crystal & space group & system & functional & remark & result & expt. \\
\hline
B-substituted rutile TiO$_{2}$ (12-f.u. supercell, 2 B_Ti, 1 oxygen vacancy) & - & lowest in energy of the arrangements tried, relaxed to σ$_{ij}$ = 0, P1 space group, indexed on the ideal rutile cell with a ≤ b & DFT-LDA & not checked against measurements; the rutile cell is partly reconstructed; the rutile cell can't hold a distortion that may lower it & a-axis length 4.487 angstrom; b-axis lattice constant 4.631 angstrom; cell parameter along the c axis 2.877 angstrom; formula-unit volume 29.89 Å³; maximum lattice angle deviation from 90° 0.5 degrees & - \\
polar orthorhombic (Pca21) Hf0.5Zr0.5O2 with Sc on 6.25% of the cation sites, compensating vacancies on 1.56% of the O sites and uncompensated vacancies on 3.12% of the O sites & - & stress-free, one quasi-random Hf15Zr15Sc2O61 cell & r2SCAN+rVV10 & not checked against measurements & cell length a 5.241 angstrom; b lattice parameter 5.036 angstrom; unit-cell edge c 5.059 angstrom & - \\
wz-Zn$_{0.67}$Mg$_{0.33}$O with Al and compensating vacancies on 8.33% and 4.17% of the cation lattice sites, respectively & - & σ = 0, single SQS configuration, Zn$_{26}$Mg$_{16}$Al$_{4}$O$_{48}$ & HSE06 hybrid DFT & not checked against measurements & cell length a 3.242 angstrom; unit-cell edge c 5.118 angstrom & - \\
wurtzite Ga$_{0.75}$Sc$_{0.25}$N alloyed with Y at 2.08% of the cation sites & - & σ = 0, single SQS configuration, Ga$_{35}$Sc$_{12}$YN$_{48}$ & DFT (PBEsol) & not checked against measurements & cell length a 3.281 angstrom; unit-cell edge c 5.205 angstrom & - \\
zincblende ZnO with 4.17% Ca cation substitution & - & σ = 0, single SQS configuration, Zn$_{46}$Ca$_{2}$O$_{48}$ & DFT (PBEsol) & not checked against measurements & cell length a 4.571 angstrom & - \\
B-doped layered hexagonal Al$_{0.67}$Sc$_{0.33}$N (16.7% of cation sites, layers held flat) & - & σ = 0, single SQS configuration, Al$_{24}$Sc$_{16}$B$_{8}$N$_{48}$ & DFT (PBEsol) & not checked against measurements & cell length a 3.296 angstrom; unit-cell edge c 4.558 angstrom & - \\
zinc blende ZnO with Li on 4.17% of the cation sites and Ga on 4.17% of the cation sites & - & stress-free, one quasi-random Zn44Li2Ga2O48 cell & DFT-LDA & not checked against measurements & cell length a 4.483 angstrom & - \\
perovskite (SrHfO$_{3}$)_8 containing 1 substitutional Si at Hf positions & - & fully relaxed, R-3, pseudocubic setting, a ≤ b ≤ c & DFT (PBEsol) & not checked against measurements & a-axis length 4.022 angstrom; b-axis lattice constant 4.022 angstrom; cell parameter along the c axis 4.022 angstrom; formula-unit volume 65.08 Å³; average inter-octahedral bond angle at the shared anions 160.9 degrees; maximum lattice angle deviation from 90° 0.1 degrees & - \\
wurtzite Al0.67Sc0.33N with In on 16.7% of the cation sites & - & stress-free, one quasi-random Al24Sc16In8N48 cell & r2SCAN meta-GGA & not checked against measurements & cell length a 3.330 angstrom; unit-cell edge c 5.155 angstrom & - \\
Cu2Sb & P4/nmm & - & RPBE & - & cell length a 4.0793 angstrom; unit-cell edge length c 6.2101 angstrom & a = 4.001, c = 6.103 Å (295 K, powder XRD) \\
Li$_{2}$AuSn & F-43m & - & r2SCAN meta-GGA & - & cell length a 6.478 angstrom & a = 6.438 Å (diffraction) \\
Zr$_{4}$Al$_{3}$ & P6/mmm & - & DFT (PBEsol) & - & cell length a 5.3974 angstrom; unit-cell edge length c 5.3342 angstrom & a = 5.43, c = 5.39 Å \\
cubic zinc-blende Al$_{0.75}$Sc$_{0.25}$N with Ge substituted on 12.5% of the cation sites and 4.17% of the cation sites left vacant for charge compensation & - & σ = 0, single SQS configuration, Al$_{28}$Sc$_{12}$Ge$_{6}$N$_{48}$ & DFT-LDA & not checked against measurements & cell length a 4.475 angstrom & - \\
PbTiO$_{3}$ (perovskite) & - & coherently strained (001) film, biaxial ε$_{∥}$ = -3%, P4mm symmetry, referred to pseudocubic axes with b ≥ a & DFT (PBEsol) & not checked against measurements; functionals give different forms of the perovskite cell & a-axis length 3.871 angstrom; b-axis lattice constant 3.871 angstrom; cell parameter along the c axis 4.227 angstrom; formula-unit volume 63.35 Å³; average inter-octahedral bond angle at the shared anions 165.9 degrees & - \\
rutile phase of TiO$_{2}$ & - & (100) film at -0.5% biaxial strain, space group Pnnm, the ideal rutile cell's axes & DFT (PBEsol) & not checked against measurements; its symmetry isn't settled & a-axis length 4.620 angstrom; b-axis lattice constant 4.570 angstrom; cell parameter along the c axis 2.924 angstrom; formula-unit volume 30.87 Å³ & - \\
polar o-HfO$_{2}$ with 12.5% of the cations replaced by Al and 3.12% of the O sites left vacant as compensation & - & (111) growth plane, -2% biaxial strain, disorder represented by a single quasi-random Hf$_{28}$Al$_{4}$O$_{62}$ supercell & DFT (PBEsol) & not checked against measurements; a more distorted form of the stress-free polar phase is lower & cell length a 5.190 angstrom; b lattice parameter 4.939 angstrom; unit-cell edge c 4.985 angstrom & - \\
polar orthorhombic (Pca21) Hf0.5Zr0.5O2 with Ge on 6.25% of the cation sites and uncompensated vacancies on 3.12% of the O sites & - & stress-free, one quasi-random Hf15Zr15Ge2O62 cell & DFT-LDA & not checked against measurements & cell length a 5.206 angstrom; b lattice parameter 4.983 angstrom; unit-cell edge c 5.035 angstrom & - \\
anatase TiO2 with 2 In for Ti and 1 O vacancy in 16 formula units & - & lowest arrangement found, stress-free, space group Pm, the ideal anatase cell's axes a ≤ b & r2SCAN+rVV10 & not checked against measurements & a-axis length 3.780 angstrom; b-axis lattice constant 3.781 angstrom; cell parameter along the c axis 9.844 angstrom; formula-unit volume 35.18 Å³; maximum lattice angle deviation from 90° 0.1 degrees & - \\
rutile TiO2 & - & (001) film strained 25% of the way to the lattice of WO2, space group I-4, the ideal rutile cell's axes a ≤ b & DFT-LDA & not checked against measurements; its symmetry isn't settled & a-axis length 4.629 angstrom; b-axis lattice constant 4.629 angstrom; cell parameter along the c axis 2.890 angstrom; formula-unit volume 30.96 Å³ & - \\
B3-type GaN with cation-site occupancies of 16.7% Zn and 16.7% Ti & - & σ = 0, single SQS configuration, Ga$_{32}$Zn$_{8}$Ti$_{8}$N$_{48}$ & r2SCAN meta-GGA & not checked against measurements & cell length a 4.530 angstrom & - \\
rock-salt GaN doped with 58.3 at.% Sc (cation basis) & - & σ = 0, single SQS configuration, Sc$_{28}$Ga$_{20}$N$_{48}$ & r2SCAN meta-GGA & - & cell length a 4.394 angstrom & - \\
vacancy-compensated Ca-doped wurtzite GaN (Ca on 12.5% of cation sites, vacancies on 4.17% of N sites) & - & σ = 0, single SQS configuration, Ga$_{42}$Ca$_{6}$N$_{46}$ & r2SCAN+rVV10 & not checked against measurements & cell length a 3.245 angstrom; unit-cell edge c 5.201 angstrom & - \\
periodic (111) heterostructure of alternating B1-phase MgO and BeO layers & - & repeated bilayers of 4 and 2 cation planes, free of stress, P1 symmetry, pseudocubic axes a, b, c from shortest to longest & r2SCAN+rVV10 & not checked against measurements; the rock-salt cell is partly reconstructed; functionals give different space groups & a-axis length 3.898 angstrom; b-axis lattice constant 4.199 angstrom; cell parameter along the c axis 4.259 angstrom; formula-unit volume 17.39 Å³; maximum lattice angle deviation from 90° 3.5 degrees & - \\
wurtzite AlN with In on 16.7% of the cation sites and Gd on 16.7% of the cation sites & - & stress-free, one quasi-random Al32In8Gd8N48 cell & r2SCAN+rVV10 & not checked against measurements & cell length a 3.294 angstrom; unit-cell edge c 5.232 angstrom & - \\
layered hexagonal (held flat) AlN with In on 16.7% of the cation sites, with the dopants filling adjacent basal planes in turn & - & stress-free, Al40In8N48 cell & DFT-LDA & not checked against measurements & cell length a 3.356 angstrom; unit-cell edge c 4.290 angstrom & - \\
polar orthorhombic (Pca21) HfO2 with Al on 6.25% of the cation sites, compensating vacancies on 1.56% of the O sites and uncompensated vacancies on 1.56% of the O sites & - & stress-free, one quasi-random Hf30Al2O62 cell & DFT-LDA & not checked against measurements & cell length a 5.160 angstrom; b lattice parameter 4.952 angstrom; unit-cell edge c 4.974 angstrom & - \\
zincblende AlN with 33.3% Yb cation substitution & - & σ = 0, single SQS configuration, Al$_{32}$Yb$_{16}$N$_{48}$ & r2SCAN+rVV10 & not checked against measurements & cell length a 4.618 angstrom & - \\
NaCl-type AlN with O substituting 12.5% of the anions, charge-balanced by vacancies on 4.17% of the cation sites & - & Al$_{46}$N$_{42}$O$_{6}$ supercell, cell shape and volume relaxed to zero stress & r2SCAN+rVV10 & not checked against measurements & cell length a 4.025 angstrom & - \\
polar o-HfO$_{2}$ with 3.12% of the cations replaced by Ba and 1.56% of the O sites left vacant as compensation & - & (111) growth plane, +1% biaxial strain, disorder represented by a single quasi-random Hf$_{31}$BaO$_{63}$ supercell & r2SCAN+rVV10 & not checked against measurements & cell length a 5.277 angstrom; b lattice parameter 5.040 angstrom; unit-cell edge c 5.084 angstrom & - \\
perovskite SrTiO3 with 7 Ba for Sr in 8 formula units & - & one quasi-random cell, stress-free, space group R3m, pseudocubic axes a ≤ b ≤ c & DFT-LDA & not checked against measurements & a-axis length 3.936 angstrom; b-axis lattice constant 3.936 angstrom; cell parameter along the c axis 3.936 angstrom; formula-unit volume 60.98 Å³; average inter-octahedral bond angle at the shared anions 174.5 degrees; maximum lattice angle deviation from 90° 0.1 degrees & - \\
zirconium-doped, cation-deficient AlN, hexagonal BN-like polymorph with planarity enforced, 18.8% dopant and 6.25% compensating vacancies on cation sites & - & σ = 0, single SQS configuration, Al$_{36}$Zr$_{9}$N$_{48}$ & r2SCAN+rVV10 & not checked against measurements & cell length a 3.383 angstrom; unit-cell edge c 4.300 angstrom & - \\
Al$_{0.75}$Sc$_{0.25}$N:Zn (layered hexagonal, planarity enforced, Zn = 18.8% of cations, compensating V_N = 6.25% of N sites) & - & σ = 0, single SQS configuration, Al$_{27}$Sc$_{12}$Zn$_{9}$N$_{45}$ & r2SCAN+rVV10 & not checked against measurements & cell length a 3.438 angstrom; unit-cell edge c 4.281 angstrom & - \\